Simulation summary

Within HSE06 hybrid DFT, the (010) surface of Ge6SiC (Cm) (7.5 Å film) is found to have a calculated bandgap energy of 0.48 eV.
Within HSE06 hybrid DFT, the (110) surface of Ti3Nb2Ru5 (P2/m) (11.2 Å film) is found to have a calculated bandgap energy of 0.00 eV.
Within HSEsol, Ca4K2RbCsSb4 (I4mm) is found to have a calculated bandgap energy of 2.00 eV.
Within HSE06 hybrid DFT, the (101) surface of CaLaCo4Ge4 (P4/mmm) (3.7 Å film) is found to have a calculated bandgap energy of 0.00 eV.
Experimentally, Ag3AsO4 (P-43n) has a band gap of 1.55 eV (powder, diffuse reflectance). Ag3AsO4 (R3c) was studied in HSE12s, where its calculated bandgap energy equals 1.71 eV.
Within DFT (PBEsol), Mn2NbZr(110) (Fm-3m) (8.7-Å-thick slab) is found to have a calculated bandgap energy of 0.00 eV.
B5As3Sb2(100) (C2) (7.8-Å-thick slab) was studied in HSE06 hybrid DFT, where its calculated bandgap energy equals 0.67 eV.
Within HISS, GaCuNiRh (F-43m) is found to have a calculated bandgap energy of 0.00 eV.